Computed values

PBE+D3(BJ) gives NbW2MoSe8 (#187) (-1.5% biaxial strain in the (0001) plane) a volume of 19.6 Å³ per atom. DFT-PBEsol predicts that SnGe (I-4m2) (at 2 GPa) has a volume of 21.9 Å³ per atom. PET-OMat-S (machine-learned potential) gives TiIr2PtSi4 (#6) (-2% uniaxial strain along [010]) a volume of 15.3 Å³ per atom. DFT-PBEsol gives tetragonal Ba-122 a volume of 19.1 Å³ per atom. Experiment gives it a volume of 20.43 Å³/atom (293 K, diffraction). PET-MAD-S 1.6 (machine-learned potential) gives fluorite-type CoSi2 (Fm-3m) a volume of 12.5 Å³ per atom. In the lab, it shows a volume of 12.87 Å³/atom (diffraction). DFT-PBEsol gives Sn3GeO8 (C2/m) a volume of 11.5 Å³ per atom. DFT-PBE gives Si7C (#215) a volume of 17.6 Å³ per atom. DFT-PBE predicts that BiSbSeTe2 (#44) has a volume of 31.4 Å³ per atom. MACE-MPA-0 (machine-learned potential) gives RuRhCo8 (P3m1) a volume of 11.7 Å³ per atom. DFT (r2SCAN) gives PbSnTe2 (#51) (-1% biaxial strain in the (001) plane) a volume of 34.0 Å³ per atom. DFT-PBEsol gives Cu3TaAs2I2 (Cmm2) (+0.75% biaxial strain in the (010) plane) a volume of 24.1 Å³ per atom. PBE+D3(BJ) predicts that ordered WSe1.5Te0.5 (#156) (P3m1 order with 6% unlike pairs) has a volume of 20.9 Å³ per atom. PW91 gives CaZn2Cu3 (#65) (-1.5% uniaxial strain along [100]) a volume of 16.1 Å³ per atom. PBE+D3(BJ) predicts that Mo2VReS8 (#25) (-2.4% biaxial strain in the (010) plane) has a volume of 15.9 Å³ per atom. DFT (LDA) predicts that half-Heusler MgNiBi (F-43m) (at 2 GPa) has a volume of 18.8 Å³ per atom. PET-MAD-S 1.6 (machine-learned potential) gives Rb2AgPO4 (#11) (at 6 GPa) a volume of 15.0 Å³ per atom. PET-OMat-S (machine-learned potential) gives In3PAsSb (Cm) a volume of 30.8 Å³ per atom. PBE+D3(BJ) gives WMo2S6 (Cm) (-1.5% uniaxial strain along [010]) a volume of 17.1 Å³ per atom. DFT-PBE predicts that pyrite-type HAlO2 (started as Pa-3) has a volume of 7.0 Å³ per atom. Measurements on HAlO2 (Pnma) find a volume of 7.38 Å³/atom (diffraction). DFT-PBE gives rock-salt zirconium mononitride a volume of 12.2 Å³ per atom. Measurements on ZrN (Fm-3m) find a volume of 11.99 Å³/atom (diffraction). DFT-PBEsol gives SnGeSiSe6 (#3) a volume of 35.3 Å³ per atom. GFN1-xTB (tight binding) gives In2GaAlN4 (#82) a volume of 14.7 Å³ per atom. DFT-PBEsol gives AgLaNCl (#160) (+3% biaxial strain in the (0001) plane) a volume of 20.3 Å³ per atom. GFN1-xTB (tight binding) gives RuNi4Si10 (R-3m) a volume of 15.2 Å³ per atom. vdW-DF gives wurtzite MgO (P63mc) (+1.5% biaxial strain in the (11-20) plane) a volume of 12.8 Å³ per atom. When unstrained MgO (Fm-3m) is measured, the volume is 9.31 Å³/atom (296 K, diffraction). r2SCAN+D3(BJ) gives Mg3PAs (#25) a volume of 22.3 Å³ per atom. DFT-PBEsol predicts that wurtzite lithium bromide has a volume of 24.5 Å³ per atom. In the lab, LiBr (Fm-3m) shows a volume of 20.81 Å³/atom (diffraction). DFT (r2SCAN) gives ordered Hg0.5Zn0.5Al3 (#123) (+1.2% biaxial strain in the (110) plane) a volume of 16.9 Å³ per atom. DFT-PBE predicts that LiAg3 (#194) (+2% biaxial strain in the (0001) plane) has a volume of 17.6 Å³ per atom. DFT-PBE gives W4NS (#119) a volume of 14.0 Å³ per atom. DFT-PBEsol gives TiMoS3 (#11) (-0.75% biaxial strain in the (001) plane) a volume of 16.0 Å³ per atom. rVV10 predicts that Cd3Sn2MgS6 (#99) has a volume of 25.7 Å³ per atom.